compound & symmetry & system & theory & remark & result & measured \\
\hline
MnCo$_{3}$ & Pmmm & - & vdW-DF & - & density of states within about 0.2 eV of the Fermi energy 1.602 states/eV per atom; average Fermi velocity 1.972 10⁵ m/s; spin polarisation of the electronic states near the Fermi level 4.52 %; largest local magnetic moment (spin contribution) 1.425 Bohr magnetons & Co0.75Mn0.25 (alloy, Fm-3m): ordered moment = 0.6 μB (for Co, average moment) \\
I-copper tungsten sulfide & - & 2D sheet, number of layers: 1 & rev-vdW-DF2 & - & energy of cleavage 0.3 J m⁻² & - \\
vanadium disulfide (VS$_{2}$) & P$\bar{3}$m1 & 2D sheet, 4 monolayers & DFT (LDA) & - & energy of cleavage 0.3 J m⁻² & - \\
AlIn$_{3}$P$_{4}$ & P$\bar{4}$3m & - & DFT (r2SCAN) & - & a-axis lattice constant 5.791 Å & - \\
Zr$_{2}$Br$_{5}$Cl$_{3}$ & P1 & - & DFT (LDA) & - & conduction-band effective mass 2.70 mₑ & - \\
niobium monocarbide (NbC) & P6$_{3}$/mmc & neutral Nb vacancy, supercell of 36 atoms & DFT (PBE) & - & average outward movement of the atoms coordinating the defect site 0.043 Å; greatest distance moved by any host atom 0.070 Å & - \\
Ga$_{4}$As$_{3}$P & P$\bar{4}$3m & substitutional Si on the P site, substituted fraction x = 1/4 & DFT (PBE) & doubtful & energy of substitution 1.3 eV & - \\
CoPd & P-3m1 & - & PBE+rVV10L & - & magnetic moment 1.0 μB/atom & CoPd (phase not stated): saturation moment per atom = 1.16 μB \\